First-principles data

r2SCANh predicts that NiO in Fm-3m has a computed smallest direct gap of 4.38 eV, a crystal density of 6.88 g/cc and a formation energy with respect to competing phases of -117 meV atom⁻¹. As measured, it has a density of 6.8 g/cm³ (crystallised). As measured, NiO (R-3m) has a band gap of 4.0 eV (powder, O K-edge x-ray emission and absorption).

HSE predicts that B2Ga2O7Sr in Cmcm has a computed smallest direct gap of 6.12 eV, a computed band gap with SOC of 5.97 eV, a crystal density of 4.25 g/cc and a formation energy with respect to competing phases of 2 meV atom⁻¹.

r2SCANh predicts that wurtzstannite Cu2GeHgS4 has a computed smallest direct gap of 1.04 eV, a crystal density of 5.52 g/cc and a formation energy with respect to competing phases of -13 meV atom⁻¹. In experiments on it, the band gap is 1.6 eV (high-temperature orthorhombic) and the density is 5.526 g/cm³ (wurtz-stannite, 300 K, X-ray).

HSE predicts that AlF4Rb in Pmmn has a computed smallest direct gap of 9.62 eV.

r2SCANh predicts that BiCoZr in F-43m has a computed smallest direct gap of 2.46 eV, a computed band gap with SOC of 1.51 eV, a crystal density of 10.21 g/cc and a formation energy with respect to competing phases of -34 meV atom⁻¹.

HSEsol predicts that As3In5Se3 in Pmm2 has a computed smallest direct gap of 0.85 eV, a crystal density of 5.45 g/cc and a formation energy with respect to competing phases of 14 meV atom⁻¹.

HSE predicts that wurtzite BP has a computed smallest direct gap of 3.62 eV. In experiments on BP (F-43m), the smallest direct gap is 4.25 eV (film, photo- and electroreflectance).

HSE predicts that InAlN2 in Pmc21 has a computed smallest direct gap of 2.56 eV, a computed band gap with SOC of 2.56 eV, a crystal density of 5.56 g/cc and a formation energy with respect to competing phases of 78 meV atom⁻¹. Experimentally, Al0.5In0.5N (alloy, wurtzite, P63mc) has an optical gap of 2.56 eV (film, sputtered on sapphire, degenerate n-type 10^20-10^21 cm-3, Burstein-Moss shifted).

HSE predicts that chalcopyrite AlCuSe2 has a computed smallest direct gap of 2.28 eV and a computed band gap with SOC of 2.24 eV. When it is measured, the band gap is 2.67 eV (295 K) and the band gap is 2.67 eV (chalcopyrite).

HSE predicts that tetragonal ZrOS in P4/nmm has a computed smallest direct gap of 1.66 eV and a computed band gap with SOC of 1.60 eV.

HSE predicts that Cd3O8V2 in Pmc21 has a computed smallest direct gap of 4.40 eV and a computed band gap with SOC of 4.28 eV.

r2SCANh gives BaFeO6Te in C2 a computed smallest direct gap of 1.82 eV, a computed band gap with SOC of 1.73 eV, a crystal density of 5.22 g/cc and a formation energy with respect to competing phases of 16 meV atom⁻¹.

HSE gives AgSbSe2 in Pnma a computed smallest direct gap of 1.59 eV and a computed band gap with SOC of 1.47 eV. In experiments on AgSbSe2 (Fm-3m), the band gap is 0.58 eV (298 K).

HSE gives InPS4 in I-4 a computed smallest direct gap of 3.63 eV and a computed band gap with SOC of 3.51 eV. Measurements on it find a band gap of 3.44 eV.

HSE gives Li2Se2 in P63/mmc a computed smallest direct gap of 1.17 eV, a computed band gap with SOC of 1.02 eV, a crystal density of 3.68 g/cc and a formation energy with respect to competing phases of 63 meV atom⁻¹.

HSE gives ZrW2O8 in C2/c a computed smallest direct gap of 5.05 eV. Experiment gives ZrW2O8 (P213) a band gap of 4.0 eV.

HSE gives TlTbTe2 in R-3m (remark: 4f levels left out) a computed smallest direct gap of 1.89 eV.

HSE gives CaSnSr in Pnma a computed smallest direct gap of 0.67 eV and a computed band gap with SOC of 0.63 eV.

HSE predicts that K2Mg2O4Zn in C2/c has a computed smallest direct gap of 4.10 eV.

HSE gives CdMg2Te3 in Cc a computed smallest direct gap of 2.70 eV.

HSE predicts that Bi2OS2 in P4/nmm has a computed smallest direct gap of 1.28 eV and a computed band gap with SOC of 0.65 eV. Experimentally, it has a band gap of 0.99 eV (tetragonal layered, CeOBiS2 type, powder, diffuse reflectance) and an optical gap of 0.99 eV (from a Tauc plot that assumes a direct transition, at an unstated temperature, by diffuse reflectance, on a powder).

HSE gives InScTe3 in R3m a computed smallest direct gap of 1.31 eV and a computed band gap with SOC of 0.92 eV.

HSEsol gives Al2CS in I-42d a computed smallest direct gap of 2.42 eV, a crystal density of 2.72 g/cc and a formation energy with respect to competing phases of -21 meV atom⁻¹.

HSE predicts that Mg2O5W in Cmcm has a computed smallest direct gap of 4.37 eV, a computed band gap with SOC of 3.98 eV, a crystal density of 5.42 g/cc and a formation energy with respect to competing phases of 55 meV atom⁻¹. Experiment gives Mg2O5W (monoclinic) a density of 5.6 g/cm³.